sX-LDA gives Zn2AlNO2 (Cmc2_1) a calculated smallest direct gap of 3.119 eV. hybrid DFT (HSE06) predicts that TlSe-type KInS2 (I4/mcm) has a calculated smallest direct gap of 3.311 eV and a hole effective mass (harmonic mean over directions) of 0.995 m_e. DFT-PBEsol gives Cs2CaMgAs2 (P-4m2) a calculated smallest direct gap of 1.369 eV. DFT (r2SCAN) predicts that ScGaN2 (R3m) has a calculated smallest direct gap of 2.587 eV. hybrid DFT (HSE06) predicts that Mg4TaNbN6 (Cm) (+2.4% biaxial strain in the (100) plane, other dimensions held) has a calculated smallest direct gap of 3.998 eV. hybrid DFT (HSE06) predicts that m-hafnium(IV) oxide has a calculated smallest direct gap of 5.739 eV. As measured, it has a smallest direct gap of 5.61 eV (monoclinic, powder, 300 K, diffuse reflectance). AM05 predicts that MgZnSe2 (R-3m) has a calculated smallest direct gap of 0.617 eV. optB88-vdW gives NaYIn2Cl6 (R3) (at the lattice parameters of NaScIn2Cl6) (remark: doubtful) a calculated smallest direct gap of 3.276 eV. r²SCAN+D3(BJ)-ATM predicts that β-white elemental phosphorus (at a pressure of 1.5 GPa) has a calculated smallest direct gap of 2.840 eV. When P (fibrous red phosphorus, P-1) at ambient pressure is measured, the band gap is 1.9 eV. PBE0-1/3+SOC predicts that K2PtS2 (Cmc21) has a calculated smallest direct gap of 4.271 eV. LC-ωPBE gives SiSn (Imm2) (at a pressure of 4 GPa) a calculated smallest direct gap of 4.666 eV. rMGGAC gives Zn4SSe2Te (P-4m2) a calculated smallest direct gap of 2.386 eV. DD-PBE0 gives Mg3N2 (R-3c) (+1% uniaxial strain along [0001]) a calculated smallest direct gap of 2.364 eV. In the lab, unstrained Mg3N2 (anti-bixbyite, Ia-3) shows a band gap of 2.8 eV. hybrid DFT (HSE06) gives Cs3K2AgSb2 (R-3m) (-3% equibiaxial strain in (0001)) a calculated smallest direct gap of 2.061 eV, an elastic strain energy of 9.420 meV/atom and a mean in-plane stress σ∥ (positive = tensile) of -1.262 GPa. r²SCAN0 predicts that Al5P2As3 (Imm2) has a calculated smallest direct gap of 3.113 eV. evGW0@r²SCAN gives CdZn2S3 (I-4m2) (-1.5% biaxial strain in the (001) plane) a calculated smallest direct gap of 3.026 eV.